crystal, space group, system, experimental value, functional, remark, result
uvarovite garnet Ca₃Cr₂Si₃O₁₂, -, -, "a = 11.999 Å (garnet, 299 K, X-ray diffraction)", r²SCAN0, -, a-axis lattice constant 11.945 Å
corundum-type Mg₄Ta₂O₉, -, -, -, HSE06, -, ΔHf -2.9 eV/atom
brucite Mg(OH)2, P-3m1, -, -, vdW-DF3-opt2, -, calculated smallest direct gap 4.40 eV
CsCuZrS₃, Cmcm, -, -, r²SCANh, -, ΔHf -1.5 eV/atom
hcp rhenium, -, -, "a = 2.761, c = 4.456 Å (295 K, x-ray diffraction)", r²SCAN0, -, a-axis lattice constant 2.739 Å; c-axis length 4.436 Å
rocksalt strontium oxide, -, -, C44 = 55.6 GPa (298 K), AM05, -, C33 173 GPa; C44 55.0 GPa; C66 55.0 GPa
rocksalt cesium fluoride, -, -, band gap = 9.8 eV (NaCl structure), SCAN, -, calculated electronic band gap 6.1 eV
rock-salt VN, Fm-3m, -, "VN (Fm-3m): C44 = 133 GPa (film, line-focus acoustic microscopy)", LDA, -, C33 734 GPa; C44 136 GPa; C66 136 GPa
samarium monosulfide (SmS), Fm3̄m, -, volume = 23.15 Å³/atom (diffraction), "MACE-MPA-0 (a learned potential that was trained on PBE), at its own relaxed structure and not DFT's", -, average volume per atom 23 Å³ per atom
1T-titanium ditelluride, -, -, volume = 26.76 Å³/atom (diffraction), r²SCAN0, -, average volume per atom 29 Å³ per atom
iron(II) oxide (FeO), Fm3̄m, -, "volume = 10.12 Å³/atom (298 K, diffraction)", PBEsol, -, average volume per atom 9 Å³ per atom
Ba₂B₁₀O₁₇, P1̄, -, -, AM05, it relaxed far from the starting structure, calculated smallest direct gap 5.84 eV
TlAgTe2, I-4m2, -, volume = 29.23 Å³/atom (diffraction), optB88-vdW, -, average volume per atom 30 Å³ per atom
B20 cobalt monosilicide, P2₁3, -, -, r²SCAN0, -, average volume per atom 11 Å³ per atom
cobalt antimonate (CoSb₂O₆), P4₂/mnm, -, -, r2SCAN, -, cohesive energy 4.46 eV/atom
karelianite (vanadium sesquioxide), -, -, "formation enthalpy = -1218.8 kJ/mol (hexagonal, 298 K)", SCAN, -, ΔHf -2.7 eV/atom
cubic perovskite TlMnCl3, Pm-3m, -, -, vdW-DF-cx, -, average volume per atom 24 Å³ per atom
langasite-type CTGS, -, -, volume = 12.35 Å³/atom (diffraction), PBE+D3, -, average volume per atom 12 Å³ per atom
hexagonal lanthanum oxysulfide, -, -, "formation enthalpy = -1724 kJ/mol (powder, average of compiled experimental values)", r²SCAN+D3, -, ΔHf -3.5 eV/atom
rutile-type ruthenium dioxide, -, -, "a = 4.49, c = 3.106 Å", PBEsol, -, a-axis lattice constant 4.468 Å
rock-salt BaS, Fm-3m, on the r2SCAN+rVV10 structure, bulk modulus = 55.1 GPa (diamond-anvil powder XRD), RPA, -, bulk elastic modulus 48 GPa
tetragonal molybdenum disilicide, -, -, "formation enthalpy = -137.1 kJ/mol (298 K, combustion calorimetry)", LAK, -, ΔHf -0.4 eV/atom
CuSO4·5H2O, P-1, -, -, BEEF-vdW, -, calculated electronic band gap 0.7 eV
tetragonal dimanganese antimonide, P4/nmm, -, "formation enthalpy = -27.6 kJ/mol, or -0.09535 eV/atom (powder, 298 K, high-temperature direct synthesis calorimetry)", PBE0, -, ΔHf -0.2 eV/atom
zincblende zinc selenide, -, -, volume = 22.76 Å³/atom (diffraction), PBEsol, -, average volume per atom 22 Å³ per atom
chalcopyrite cadmium germanium arsenide, -, -, -, r²SCANh, -, average volume per atom 25 Å³ per atom
GdNi, Cmcm, -, volume = 20.62 Å³/atom (diffraction), "MACE-MPA-0 (a learned potential that was trained on PBE), at its own relaxed structure and not DFT's", -, average volume per atom 21 Å³ per atom
gadolinium aluminate perovskite, -, -, "shear modulus = 120 GPa (perovskite, isotropic aggregate value)", LAK, -, aggregate shear modulus 122 GPa; orientation-averaged Young's modulus 305 GPa; ν_iso 0.246; C11 299 GPa; C12 123 GPa; C13 117 GPa
yttrium orthovanadate (YVO₄), I4₁/amd, -, "a = 7.107, c = 6.303 Å (295 K, powder XRD)", vdW-DF2, -, a-axis lattice constant 7.255 Å; c-axis length 6.441 Å
Bi₂Ge₃O₉, P6₃/m, -, volume = 14.86 Å³/atom (diffraction), PBE, -, average volume per atom 16 Å³ per atom
HoRh, Pm3̄m, -, a = 3.377 Å (diffraction), optB86b-vdW, -, a-axis lattice constant 3.377 Å
hydroxyl topaz (Al₂SiO₄(OH)₂), Pnma, -, -, RPBE, -, calculated electronic band gap 5.1 eV